Simulation summary

compound	symmetry	case	observed	theory	remark	result
ordered Hf<sub>0.5</sub>Ti<sub>0.5</sub>C	P4/mmm, #123	-	-	PBEsol	-	lowest zone-center optical phonon frequency (negative if imaginary) 227.3 cm⁻¹
AlScAg<sub>2</sub>O<sub>4</sub>	P-6m2, #187	-	-	PBE	-	density 5.715 g/cm3; average nearest-neighbor distance ⟨d<sub>NN</sub>⟩ 2.058 angstrom; a-axis length 3.075 angstrom; unit cell dimension c 24.96 angstrom; Sc-site bond length averaged over the 6 nearest neighbours 2.084 angstrom
ordered Hf<sub>0.5</sub>Zr<sub>0.5</sub>O<sub>2</sub>	C2/m, #12	fixed HfTiO<sub>4</sub> cell	-	HSEsol	-	calculated electronic band gap 5.90 eV
Nb<sub>2</sub>BiPS<sub>4</sub>	P-3m1, #164	-	-	PBE	-	ΔH<sub>f</sub> -0.67 eV atom⁻¹
Co<sub>4</sub>B<sub>3</sub>	C2/c, #15	+1.5% [010] uniaxial strain	-	PBEsol	-	a-axis length 6.210 angstrom; unit cell dimension b 4.917 angstrom; unit cell dimension c 7.514 angstrom; density 7.887 g/cm3; average nearest-neighbor distance ⟨d<sub>NN</sub>⟩ 1.947 angstrom; shortest bond length from B to its first coordination sphere 1.867 angstrom
Cu₂AsBr	P3m1, trigonal	uniaxially strained by -3% along [11-20]	-	SevenNet-0 (machine-learned potential)	-	E(ε) − E(0) 0.522 meV/atom; longitudinal stress in uniaxial tension (+) or compression (−) -0.291 GPa
AuBe5-type Ni<sub>5</sub>Zr	-	-	-	PBEsol	-	N(E) within ~0.2 eV of E<sub>F</sub> 1.145 states/eV per atom; spin polarization near the Fermi level -13.50 %; maximum local spin moment 0.172 μB
CoMgO<sub>2</sub>	R-3m, #166	-	-	PBEsol	-	lowest zone-center optical phonon frequency (negative if imaginary) 222.8 cm⁻¹
SnHgCO	R3m, #160	+5.4% [1-100]/[0001] shear strain	-	MACE-MPA-0 (machine-learned potential)	without LO-TO splitting	top zone-centre optical mode 558 cm⁻¹
hexagonal close-packed Ni	-	-	Ni (fcc, Fm-3m): saturation moment per atom = 0.604 μB	PW91	-	magnetic moment 0.62 μB per atom
spinel Rh<sub>2</sub>CuSe<sub>4</sub>	-	under 20 GPa pressure	-	r2SCAN	-	average volume per atom 17.0 Å³ per atom
Hg4S2SeTe	P1	P1 order with 58% unlike pairs	-	PBEsol	-	density 7.814 g/cm3; average nearest-neighbor distance ⟨d<sub>NN</sub>⟩ 2.595 angstrom; a-axis length 7.490 angstrom; unit cell dimension b 8.628 angstrom; unit cell dimension c 8.638 angstrom
orthorhombic SiSe<sub>2</sub>	-	-	volume = 28.28 Å³/atom (diffraction)	r2SCAN+D3(BJ)	-	average volume per atom 28.0 Å³ per atom
MgCd<sub>3</sub>Se<sub>3</sub>Te	P3m1, #156	-	-	HSE06@PBE	-	calculated direct gap E<sub>g</sub>,dir 1.448 eV
SnSi<sub>2</sub>	P-3m1, #164	-	-	PET-OMAD-S (machine-learned potential)	-	average volume per atom 24.1 Å³ per atom
Hf<sub>3</sub>LaCaLiO<sub>9</sub>	P3m1, #156	-	-	MACE-MPA-0 (machine-learned potential)	without LO-TO splitting	top zone-centre optical mode 825 cm⁻¹
GeSi5N8	Pm	-	-	SevenNet-0+D3(BJ) (machine-learned potential)	-	average volume per atom 10.8 Å³ per atom
ordered Zr<sub>0.5</sub>Ti<sub>0.5</sub>Se<sub>2</sub>	P2/m, #10	(100) biaxial strain, ε = -1%	-	r2SCAN	-	calculated electronic band gap 0.00 eV
BaSrHf2O6	P4/mmm	+2.4% uniaxial strain along [110], other dimensions held	-	PET-OMat-S (machine-learned potential)	-	E(ε) − E(0) 7.009 meV/atom; longitudinal stress in uniaxial tension (+) or compression (−) 6.571 GPa
ordered Ta<sub>0.5</sub>Nb<sub>0.5</sub>P	Imm2, #44	ordered Imm2 structure with 33% unlike-atom pairs	-	r2SCAN	-	average volume per atom 15.8 Å³ per atom
TaHfSi	Pnma, #62	fixed HfMoSi cell	-	PBEsol	-	N(E) within ~0.4 eV of E<sub>F</sub> 0.493 states/eV per atom
Cr<sub>2</sub>Br<sub>5</sub>	C2/c, #15	-	-	r2SCAN	doubtful	hole effective mass (harmonic mean over directions) 1.809 m₀
CdMgSSe	P3m1	-	-	LDA	-	hole effective mass (harmonic mean over directions) 0.374 m₀
Mn<sub>2</sub>Ge<sub>2</sub>Se<sub>3</sub>Te	Pm, #6	-2.4% [100] uniaxial strain	-	rev-vdW-DF2	-	N(E) within ~0.2 eV of E<sub>F</sub> 0.295 states/eV per atom; spin polarization near the Fermi level -16.37 %; maximum local spin moment 4.251 μB; E(ε) − E(0) 2.591 meV/atom; longitudinal stress in uniaxial tension (+) or compression (−) -1.563 GPa
SnHf<sub>2</sub>SiO<sub>8</sub>	I-4m2, #119	(001) biaxial strain, ε = +3%	-	HSE06@PBE	-	calculated direct gap E<sub>g</sub>,dir 4.991 eV
Tl<sub>4</sub>C<sub>2</sub>Ge	R3m, #160	-	-	LDA	-	N(E) within ~0.2 eV of E<sub>F</sub> 0.392 states/eV per atom
ordered AlAs<sub>0.5</sub>Sb<sub>0.5</sub>	R3m, #160	(10-10) biaxial strain, ε = +2.4%	-	PBE	doubtful: the gap is so narrow that the bands may be crossed or inverted	calculated electronic band gap 0.08 eV
MgCd3Zn4O8	P3m1	-	-	CHGNet 0.3.0 (machine-learned potential)	-	average volume per atom 14.1 Å³ per atom
WCl<sub>6</sub>	Im-3m, #229	(001) plane strained biaxially by +1%, remaining dimensions unchanged	-	rev-vdW-DF2	-	E(ε) − E(0) 0.178 meV/atom; mean in-plane stress σ<sub>∥</sub> (positive = tensile) 0.196 GPa
Ir	Fd-3m, #227	-	-	PBE+rVV10L	-	N(E) within ~0.2 eV of E<sub>F</sub> 1.801 states/eV per atom
Zn3O2Se	Imm2	on the lattice of Zn3O2S	-	PBE	-	average nearest-neighbor distance ⟨d<sub>NN</sub>⟩ 2.051 angstrom; Se-site bond length averaged over the 4 nearest neighbours 2.407 angstrom
SnGe	P3m1	+2.4% biaxial strain in the (0001) plane	-	GFN1-xTB (tight binding)	-	average volume per atom 29.4 Å³ per atom